Calculated properties

Formula	Symmetry	System	Functional	Remark	Result	lab value
TiO$_{2}$	-	(100)-oriented film, about 12 Å thick, with Se for the outermost O	PW91	-	electron affinity (EA) 5.4 eV	-
Ge3Si3N8	Cc	-	PBEsol	-	calculated largest energy gap near the Fermi level 3.067 eV; calculated energy gap between occupied and unoccupied states 3.067 eV	-
BaGeF6	R-3m	(11-20) surface, 3.7 Å film	PBE	-	ionization potential (IP) 8.7 eV	-
Au$_{4}$SnBi	R3	$\mathrm{In_{Bi}}$, 1 in 4	PBE	-	lattice constant a 5.636 Å; lattice parameter c 14.01 Å; mean dopant–neighbour distance over the 16 closest atoms 3.338 Å; ΔV$_{atom}$/V$_{atom}$ -1.122 %	-
InGaAlSb$_{3}$	Imm2	$\mathrm{Sb_{In}}^{0}$, under +2% of biaxial strain in the (100) plane ({100} on the underlying tetragonal axes), 30-atom cell	PBEsol	-	average outward breathing displacement of the defect's nearest neighbours 0.129 Å; greatest distance moved by any host atom 0.148 Å	-
Ge$_{3}$Si$_{5}$	C2/c	$\mathrm{V_{Ge}}^{0}$ (next to 1 Ge and 3 Si), 32-atom cell, Si-rich	PBEsol	doubtful: it includes the strain energy of another functional's geometry	energy of formation 3.5 eV	-
BiSbSeTe$_{2}$	R3m	2D form, 1 layer	r²SCAN+rVV10	doubtful	electron affinity (EA) 4.0 eV	-
SnC	P3m1	N substituting for C (site 1 of 5), 20% N	PBE	-	lattice constant a 3.617 Å; lattice parameter c 14.70 Å; mean dopant–neighbour distance over the 4 closest atoms 2.214 Å; ΔV$_{atom}$/V$_{atom}$ 1.344 %	-
AuCuSn$_{2}$	P-3m1	-	PBE	-	DOS near E$_{F}$ (about ±0.4 eV) 0.343 states/eV per atom	-
Pt5S2Se8	P-3m1	neutral Se-on-S antisite, 45-atom cell, from the pure elements	PET-MAD-S 1.6 (machine-learned potential)	doubtful: it includes the strain energy of another functional's geometry	energy of formation 0.0 eV	-
Sn$_{3}$GeS$_{4}$Se$_{4}$	P3m1	-	LDA	doubtful: it includes the strain energy of another functional's geometry	ΔE$_{f}$ -0.4 eV per atom	-
matlockite-type SmOCl	-	-	PBEsol	-	ΔE$_{f}$ -2.9 eV per atom	formation enthalpy = -992 kJ/mol (298 K)
Li$_{2}$AgSb	Cmcm	$\mathrm{Bi_{Sb}}$, 1 in 8	PBE	-	lattice constant a 8.111 Å; cell length b 7.418 Å; lattice parameter c 5.547 Å; mean dopant–neighbour distance over the 10 closest atoms 3.009 Å; ΔV$_{atom}$/V$_{atom}$ 0.633 %	-
TiTaC2	R-3m	-	PBEsol	-	DOS near E$_{F}$ (about ±0.2 eV) 0.295 states/eV per atom; Fermi-surface average of v$_{F}$ 6.769 10⁵ m/s	-
GaNbC$_{2}$	P6$_{3}$mc	$\mathrm{V_{Ga}}^{0}$, 32-atom cell, from the pure elements	PW91	doubtful: it includes the strain energy of another functional's geometry	energy of formation 4.9 eV	-
WV$_{3}$S$_{4}$Te$_{4}$	P3m1	$\mathrm{I_{Te}}$ (site 3 of 4), 25% I	r²SCAN+rVV10	-	DOS near E$_{F}$ (about ±0.4 eV) 0.296 states/eV per atom; spin polarisation in the vicinity of the Fermi level 3.22 %; M$_{tot}$ per cell 2.149 μB; largest local spin magnetic moment μ$_{spin}$ 1.282 μB	-
CaTaO3	Pm-3m	-	PBEsol	-	lattice constant a 3.987 Å	-
NaTh$_{3}$	Pm-3m	$\mathrm{Y_{Na}}$, 1 in 8	r2SCAN	-	substitutional energy -1.3 eV	-
alpha-quartz SiO2	P3121	-	PBEsol	-	lattice constant a 4.950 Å; lattice parameter c 5.442 Å; ρ 2.592 g/cm³; average nearest-neighbor distance 1.619 Å; shortest nearest-neighbor distance 1.619 Å	a = 4.903, c = 5.393 Å (quartz), density = 2.65 g/cm³ (β-quartz (low-temperature form, trigonal), 293 K)
SrB$_{6}$	Pm-3m	(110) facet, 8.9 Å film	SCAN	-	calculated electronic band gap 0.0 eV	bulk SrB6 (cubic hexaboride (CaB6 type), Pm-3m): band gap = 1.0 eV (20 K, ARPES)
TiGaSb	Fdd2	-	PBEsol	-	atomic volume 18 A^3/atom	-
Ag	Fm-3m	(111) facet, 21.1 Å film	PBE	-	DOS near E$_{F}$ (about ±0.2 eV) 0.285 states/eV per atom	-
chalcopyrite CuGaSe$_{2}$	-	(110) facet, 8.1 Å film	PET-OMAD-S (machine-learned potential)	-	surface energy per unit area 0.4 J/m^2	-
InAlO$_{3}$	R32	-	PBE	-	effective mass of electrons 0.25 m₀	-